Crystal  Symmetry  System  experiment  Method  Remark  Result
hexagonal Co6VGe6  P6/mmm, No. 191  -  -  r2SCAN  -  magnetization M 0.6 Bohr magnetons per atom
monoclinic In3PAsSb  Pm, No. 6  -1.2% uniaxial strain along [100]  -  PBEsol  doubtful  imaginary part of the refractive index at 589 nm 1.505
rhombohedral NaNCO  R3m, No. 160  -2.4% biaxial strain in the (0001) plane  unstrained NaNCO (R3m): volume 13.93 Å³/atom (diffraction)  LDA  -  volume per atom 12 A^3/atom
tetragonal HfCa2GeO6  I4/m, No. 87  -  -  HSE06  -  calculated VBM–CBM gap 6.2 eV
rhombohedral Hg2Mg2SSe3  R3m, No. 160  -  -  PBEsol  -  volume per atom 27 A^3/atom
tetragonal CSi7  I-42m, No. 121  -  -  HSE06@PBE  -  calculated minimum direct band gap 0.968 eV
monoclinic SiGe5  P21/m, No. 11  -  -  MACE-MPA-0 (machine-learned potential)  -  ΘD (elastic) 353.7 K
rhombohedral Al2Cu4Co  R-3m, No. 166  -  -  PBEsol  -  E_form -0.1 eV atom⁻¹
Ni2In-type CaH2  P63/mmc  started as Cmcm  -  r2SCAN  -  absorption edge at α = 10 μm⁻¹ 2.988 eV; reflectance (589 nm) 16.16 %; index of refraction at 589 nm 2.345; imaginary part of the refractive index at 589 nm 0.000; index of refraction at 193 nm 1.251; imaginary part of the refractive index at 193 nm 1.795
Na2I3BrF2  I4mm  -  -  PET-MAD-S 1.6 (machine-learned potential)  without LO-TO splitting  ω_max(Γ) 245 cm^-1
tetragonal Na2BeGeS4  I-4, No. 82  -  -  HSE06+BSE  -  median ħω of optical transitions 6.483 eV
monoclinic RuTl2Cl2Br4  C2/m, No. 12  -  -  PBEsol  -  magnetization M 0.2 Bohr magnetons per atom
HgPbSeTe  R3m  -  -  PET-OMat-S (machine-learned potential)  -  lowest ω_opt(Γ) (< 0 if imaginary) 10.42 cm^-1
cubic SnSc3O  Pm-3m, No. 221  -  -  SCAN  -  E_form -1.7 eV atom⁻¹
monoclinic GeSc2S4  C2/m, No. 12  on the lattice of GeIn2S4  -  vdW-DF-cx  -  orientationally averaged effective hole mass (harmonic average) 0.659 m_e
orthorhombic ZnSrBaP2  Cmc21, No. 36  -  -  LMBJ  -  electron effective mass m* 0.39 m_e
AgHBr2  I4/mcm  -  -  HSE06  -  volumetric mass density 5.235 g/cm3; nearest-neighbor distance averaged over all atoms 2.051 Å; a-axis lattice constant 6.997 Å; unit-cell parameter c 6.963 Å; average Ag-site bond length (8 nearest neighbors) 3.124 Å
rhombohedral FeMn  R-3m, No. 166  -  -  TM  -  electronic DOS in a window of about ±0.2 eV centered on the Fermi energy 1.142 states/eV per atom; ⟨vF⟩ 3.819 10⁵ m/s; spin polarization around the Fermi energy 12.06 %; maximum site-projected spin moment 0.900 Bohr magnetons
monoclinic C2H6Cl2SO  P21, No. 4  -  -  rVV10  -  volume per atom 13 A^3/atom
V5CuC2  Immm  -  -  r²SCAN+SOC  -  electronic DOS in a window of about ±0.2 eV centered on the Fermi energy 0.611 states/eV per atom
trigonal OsBaGeO6  P312, No. 149  -  -  TASK  doubtful: the gap is so narrow that the bands may be inverted  orientationally averaged effective hole mass (harmonic average) 1.748 m_e
monoclinic C4H6N6S3  C2/c, No. 15  -  -  rVV10  -  E_form 0.0 eV atom⁻¹
cabriite (SnCuPd2)  -  -  -  PBEsol  -  E_form -0.4 eV atom⁻¹
rhombohedral Sn2Ge5Te7  R-3m, No. 166  -  -  PET-OMAD-S (machine-learned potential)  -  E_form -0.1 eV atom⁻¹
monoclinic GeSi7  Cm, No. 8  +1.6% biaxial strain in the (010) plane  -  r2SCAN  -  largest Ge–ligand distance in the first coordination shell 2.430 Å; strain component in the direction normal to (010) -0.679 %
CoAg4Cu5  P3m1  -  -  PBEsol  -  magnetization M 0.2 Bohr magnetons per atom
orthorhombic NbTi2Sb  Ama2, No. 40  -  -  r2SCAN  -  electronic DOS in a window of about ±0.2 eV centered on the Fermi energy 1.320 states/eV per atom
tetragonal W4Ta  I4/m, No. 87  -  Ta0.2W0.8 (alloy, Im-3m): Young's modulus 321 GPa (polycrystal, powder metallurgy, read from smoothed curve)  r2SCAN  -  electronic DOS in a window of about ±0.2 eV centered on the Fermi energy 0.346 states/eV per atom; shear modulus (VRH average) 137.2 GPa; Young's modulus E in the Hill approximation 356.3 GPa; c11 480.8 GPa; c12 209.1 GPa; c13 192.0 GPa
orthorhombic V2Ti2CN3  Cmmm, No. 65  -  -  PBEsol+DMFT  -  maximum long-time d-shell magnetic moment in the paramagnetic phase 0.389 Bohr magnetons; highest instantaneous on-site magnetic moment of the d electrons 1.801 Bohr magnetons; quasiparticle mass renormalization 1.456
monoclinic Mo4Te7Se  Cm, No. 8  -1.2% biaxial strain in the (100) plane  -  rev-vdW-DF2  -  volume per atom 24 A^3/atom
rhombohedral Zn2Hg2CdSe5  R3m, No. 160  -  -  HSE06  -  calculated minimum direct band gap 0.665 eV; orientationally averaged effective hole mass (harmonic average) 0.198 m_e
tetragonal Zn5RuSc  P4/mmm, No. 123  -  -  MN12-SX  -  calculated VBM–CBM gap 0.0 eV